Computed values

[r²SCAN] rhombohedral Co1 Ni2 Pd1 (R3m), (11-20) face, 6.4 Å film: calculated Eg = 0.00 eV
[PBEsol] MgZn3O4 (Cmcm): calculated Eg = 1.36 eV; vs measured: MgZn3O4 (alloy, P63mc): band gap 3.83 eV (film, optical absorption)
[PBEsol] tetragonal Ag2 Au2 Ge1 Sb3 (P4/mmm): calculated Eg = 0.00 eV
[HSE06] rhombohedral Pd1 Pt1 Si4 (R-3m): calculated Eg = 0.00 eV
[HSE06+D3(BJ)] monoclinic Bi1 In3 Sb2 Te9 (Cm): calculated Eg = 0.39 eV
[HSE12s] monoclinic Ba1 S1 Sr2 Te2 (C2/c): calculated Eg = 2.41 eV
[HSE06] orthorhombic Ag6 Cu2 Ti1 (Immm): calculated Eg = 0.00 eV
[HISS+SOC] monoclinic ordered MoS₀.₅Te₁.₅ (C2/m), two-dimensional structure, 2 layers: calculated Eg = 1.13 eV
[r2SCAN+rVV10] tetragonal P2 Pd1 Rh1 Sr1 (I-4m2): calculated Eg = 0.00 eV
[HSEsol+SOC] orthorhombic Ge1 V5 (Cmmm), (010) face, 12.2 Å film: calculated Eg = 0.00 eV
[HSE06] Ca2LaAg2Ge2, (11-20) film, about 11 Å thick (on the ordered crystal's own axes), with Au for the outermost Ag: calculated Eg = 0.00 eV
[PBEsol] orthorhombic Co6 P6 Ti1 Zr2 (Fmmm) (remark: doubtful: it relaxed to a cell whose proportions differ from the given one's by over 8%): calculated Eg = 0.00 eV
[MS0] tetragonal Cu1 In1 Pt2 (I4/mmm), (100) face, 8.1 Å film: calculated Eg = 0.00 eV
[HSE12] Ta2NiGe (P21/m): calculated Eg = 0.00 eV
[HSE06] tetragonal Al1 Ga3 La1 (I4mm), (100) face, 6.7 Å film: calculated Eg = 0.00 eV
[HSE06] monoclinic Cd4 Hg1 S4 Se1 (Cm), (010) face, 8.3 Å film: calculated Eg = 2.28 eV